Computed values

| Formula | Space group | Case | observed | Functional | Result |
|---|---|---|---|---|---|
| Hf6C | P-31m | - | - | DFT-r2SCAN | total magnetic moment per atom 0.00 μ_B/atom |
| LiBiO2 | Iba2 | - | - | r2SCAN+rVV10 | heat of formation -1.63 eV per atom |
| Ni2SnSb | P-6m2 | - | - | DFT-r2SCAN | volume per atom 17.0 Å³/atom |
| RuSr2Si | P4/nmm | - | - | DFT-r2SCAN | volume per atom 32.6 Å³/atom |
| TiZnPb2O5 | I4mm | - | - | vdW-DF-cx | heat of formation -1.84 eV per atom |
| Cs2K2OsO4 | C2/m | - | - | DFT-r2SCAN | total magnetic moment per atom 0.00 μ_B/atom |
| SnAg2Cs2Te4 | P4_2/mcm | - | - | DFT-PBE | heat of formation -0.50 eV per atom |
| VNbCrO6 | P4_2nm | - | - | DFT-r2SCAN | maximum local magnetic moment 2.34 μ_B; μ0M 0.50 T; energy of the lowest non-ferromagnetic order relative to the ferromagnetic state 13 meV per magnetic atom |
| B3 calcium telluride | - | - | CaTe (Fm-3m): optical gap = 4.1 eV | DFT-HSE06 | calculated VBM–CBM gap 3.87 eV |
| Rh4Nd13Sb9Te4 | R3 | without spin polarization | - | DFT-r2SCAN | volume per atom 30.0 Å³/atom |
| GaLa3 | Pm-3m | - | - | DFT-r2SCAN | heat of formation -0.31 eV per atom |
| Ag3K3As2 | R-3m | - | - | r2SCAN+rVV10 | heat of formation -0.42 eV per atom |
| ZnHg3I4 | P-1 | - | - | DFT-HSE06 | calculated min. direct gap 2.11 eV |
| Mn2CoP2 | P-4m2 | - | - | DFT-r2SCAN | volume per atom 13.4 Å³/atom |
| LaTlF6 | C2 | - | - | DFT-PBEsol | total magnetic moment per atom 0.00 μ_B/atom |
| Mg4GeSi | P4/mmm | - | - | DFT-r2SCAN | theoretical density 2.57 g/cm3; decomposition energy ΔEd (compound minus competing phases) 0 meV atom⁻¹; cohesive energy (E_coh) 2.84 eV per atom |
| Cs2Co3Se4 | Ibam | - | - | DFT-r2SCAN | theoretical density 5.04 g/cm3; decomposition energy ΔEd (compound minus competing phases) -53 meV atom⁻¹; cohesive energy (E_coh) 3.60 eV per atom |
| NaGe2N3 | Cmc2_1 | - | - | DFT-r2SCAN | electronic contribution to the dielectric constant from r2SCAN 4.74 |
| NaInF4 | P21/c | - | - | DFT-HSE06 | heat of formation -2.75 eV per atom |
| FeSr2O4 | P4/nmm | - | - | r2SCAN+U+rVV10 | theoretical density 4.94 g/cm3; electronic density of states at the Fermi level N(EF) 0.108 per eV per atom |
| CsPo | P-62m | - | - | r2SCAN+rVV10 | heat of formation -0.91 eV per atom |
| Hf2Mg2YLa3O12 | P1 | - | - | DFT-r2SCAN | calculated VBM–CBM gap 5.03 eV |
| Be(HCO3)(OH) | Cc | - | - | DFT-HSE06 | calculated min. direct gap 7.94 eV; theoretical density 1.90 g/cm3; decomposition energy ΔEd (compound minus competing phases) 53 meV atom⁻¹ |
| Sn4Au3Cs7 | P-43m | - | - | DFT-PBE | heat of formation -0.20 eV per atom |